{"formula": "Cu2 Ge1 Si1 Y1", "sg": "I4mm", "xc": "r2SCAN", "ΔEf [eV/atom]": -0.60}
{"formula": "S1 Ti2", "sg": "P-3m1", "expt.": "S1 Ti2 (Pnnm): volume = 14.72 Å³/atom (diffraction)", "xc": "r²SCAN+SOC", "atomic volume [Å^3/atom]": 16.2}
{"formula": "Cd1 Pt2 Sr1 Zn1", "sg": "I-4m2", "xc": "optPBE-vdW", "density of electronic states g(E) within roughly 0.2 eV on either side of the Fermi level [states/eV per atom]": 0.389}
{"formula": "S7 Se1 Sn3 Zr1", "sg": "P3m1", "xc": "r²SCAN+rVV10+SOC", "ΔEf [eV/atom]": -0.89}